1. sillenite Bi12TiO20: GGA-PBEsol average volume per atom 15.8 Å3/atom; vs lab value: volume 16.09 Å³/atom (293 K, diffraction)
2. Ga3Al5PAs7 in Pm, #6, uniaxially strained by -0.8% along [001]: GFN1-xTB (tight binding) average volume per atom 22.3 Å3/atom
3. Ti5Se4 in I4/m, #87, under 2.5 GPa pressure: PET-OMat-S (machine-learned potential) average volume per atom 17.9 Å3/atom
4. CsRbNiC2 in P-6m2, #187: GGA-PBEsol average volume per atom 24.6 Å3/atom
5. Nb3Au in Pm-3n, +3% biaxial strain in the (111) plane: GGA-PBEsol average volume per atom 17.7 Å3/atom; vs lab value: unstrained Nb3Au (Pm-3n): volume 17.73 Å³/atom (diffraction)
6. C2H6N10S2 in P-1, #2, -1% equibiaxial strain in (001): rVV10 average volume per atom 10.5 Å3/atom
7. Sr2WO4 in I4/mmm: vdW-DF3-opt2 average volume per atom 14.1 Å3/atom
8. Ir4Cu3Al in I4/mmm, #139: PET-OMAD-S (machine-learned potential) average volume per atom 12.8 Å3/atom
9. ThSi2-type yttrium disilicide, +1% equibiaxial strain in (110): GGA-PBEsol average volume per atom 19.0 Å3/atom; vs lab value: unstrained YSi2 (P6/mmm): volume 17.53 Å³/atom (diffraction)
10. Cu2GeTe3 (copper germanium telluride) in Imm2, #44, uniaxially strained by -0.5% along [001]: PET-MAD-S 1.6 (machine-learned potential) average volume per atom 26.8 Å3/atom
11. Mg6Ir4ZnCdSi4 in Cm: SevenNet-l3i5 (machine-learned potential) average volume per atom 16.8 Å3/atom
12. Au2In3Sb2 in Fmm2, #42, under 2 GPa pressure: GGA-PBEsol average volume per atom 22.2 Å3/atom
13. Cs2U2O7 (cesium diuranate) in C2/m, #12, +0.75% equibiaxial strain in (001): LDA average volume per atom 18.7 Å3/atom
14. Cd6HgSe7 in R3m, #160: PET-OMAD-S+D3(BJ) (machine-learned potential) average volume per atom 27.3 Å3/atom
15. YInOSe2 in P4/nmm: r²SCAN average volume per atom 21.2 Å3/atom
16. RbAuF6 in R-3, #148: r²SCAN average volume per atom 15.6 Å3/atom
17. Cs2RhCl5 in P4/mmm, #123: SevenNet-0 (machine-learned potential) average volume per atom 34.6 Å3/atom
18. Cu3InS6 in Cmmm: MACE-MPA-0 (machine-learned potential) (remark: doubtful: it relaxed to a cell whose proportions differ from the given one's by over 8%) average volume per atom 18.7 Å3/atom
19. Y2Si2O7 in Fd-3m, +1% uniaxial strain along [110]: GGA-PBEsol average volume per atom 10.1 Å3/atom; vs lab value: unstrained Y2Si2O7 (C2/m): volume 12.92 Å³/atom (280 K, diffraction)
20. Ga3AlNSb3 in R3m, #160: GGA-PBEsol average volume per atom 24.2 Å3/atom
21. Ca2Sn3O8 in C2/m: r2SCAN-L average volume per atom 14.0 Å3/atom
22. BaPtBiO6 in P312, #149: SevenNet-l3i5 (machine-learned potential) average volume per atom 17.1 Å3/atom
23. Ba2SrCaSe3S in Pm, #6: GGA-PBEsol average volume per atom 30.4 Å3/atom
24. K2Zn3Cd5P2As4 in Fmm2, #42: r²SCAN average volume per atom 24.2 Å3/atom